Crystal, Space group, Theory, Remark, Bulk-to-shear modulus ratio, Compressional wave velocity [km s⁻¹], Speed of sound (transverse waves) [km s⁻¹], Average acoustic velocity [km s⁻¹], Debye temperature θD [K], κ_min [W/(m·K)], experimental value
SrMgAsF, "P4/nmm, #129", DFT-r2SCAN, -, 1.65, 4.81, 2.78, 3.09, 335, 0.76, -
LaBe13, "Fm-3c, #226", DFT-r2SCAN, "metallic, and in good metals electrons carry most of the heat", 0.90, 9.39, 6.28, 6.86, 946, 2.6, "Debye temperature 950 K (roughly, from the low-temperature heat capacity, on a single crystal)"
LiGaSnF6, "P312, #149", DFT-r2SCAN, -, 2.91, 4.69, 2.28, 2.56, 323, 0.93, -
Ni5Zn2Si, I4/mmm, DFT-r2SCAN, "metallic, and in good metals electrons carry most of the heat", 2.60, 5.88, 2.97, 3.33, 445, 1.3, -